r2SCAN meta-GGA gives gamma-gallium an average volume per atom of 18.2 Å³/atom. In experiments on Ga (Cmcm), the volume is 18.63 Å³/atom (220 K, diffraction). r2SCAN meta-GGA gives the (10-11) surface of YPdIn (P-62m, hexagonal) a surface formation energy of 1.26 J m⁻². r2SCAN meta-GGA predicts that Mn3Ni5 (Cmmm) has an elastic shear modulus of 95 GPa and an E of 241 GPa. r2SCAN meta-GGA predicts that RhO2 (rhodium dioxide) (Pa-3, cubic) (remark: without scattering by electrons or spins; metallic, and in good metals electrons carry most of the heat; the lattice part leaves out scattering by electrons, so may be too high) has a κL along a at 300 K (BTE, r2SCAN) of 102.21 W m⁻¹ K⁻¹, a lattice contribution to the thermal conductivity along b at 300 K (Boltzmann transport, r2SCAN meta-GGA) of 102.21 W m⁻¹ K⁻¹, a c-axis lattice thermal conductivity at 300 K from the Boltzmann transport equation with r2SCAN of 102.21 W m⁻¹ K⁻¹, an average lattice thermal conductivity κL at 300 K without isotope scattering (Boltzmann transport equation, r2SCAN) of 102.43 W m⁻¹ K⁻¹ and a largest eigenvalue of κ_lat (r2SCAN, phonon BTE, T = 300 K) of 102.21 W m⁻¹ K⁻¹. HSE06+D3 gives InSiS3 (R-3, rhombohedral) a magnetic moment per atom of 0.00 μB per atom. Meep, on r2SCAN gives Zr2ZnN (P63/mmc) a wire-grid polarization extinction ratio (PER) at 365 nm of 24.6 dB and a TM transmittance of the wire grid at 365 nm of 66 %. r2SCAN meta-GGA predicts that KAuTe (P63/mmc) has a width of the energy window where the principal components of Re ε differ in sign of 0.00 eV, a CIELAB chroma C*ab of 3.2, a lightness L* of 56, a colour coordinate a* of 1, a b* of -3 and a solar absorptance of a flat surface of 74 %. r2SCAN meta-GGA predicts that HoIrSi3 (I4mm, tetragonal) has a ΔEf of -0.82 eV atom⁻¹. G₀W₀@r2SCAN (with r2SCAN's spin-orbit coupling added) predicts that orthorhombic calcium metatantalate has a theoretical G0W0+SOC direct band gap of 5.52 eV and a theoretical minimum direct gap minus fundamental gap from G0W0 with spin-orbit coupling of 0.00 eV. r2SCAN meta-GGA predicts that In3CrO6 (R-3, rhombohedral) has a ΔEf of -1.98 eV atom⁻¹. r2SCAN meta-GGA gives Zn4SeS3 (P-43m) a ΔEf of -0.94 eV atom⁻¹. an independent-particle absorption spectrum (r2SCAN, shifted to HSE06's gap) predicts that Ta9O21(PO4) (I-4, tetragonal) has a theoretical blueshift of the optical absorption onset from the electronic band gap of 0.44 eV, an optical birefringence at 589 nm of 0.052 and a refractive index n (λ = 589 nm) of 2.09.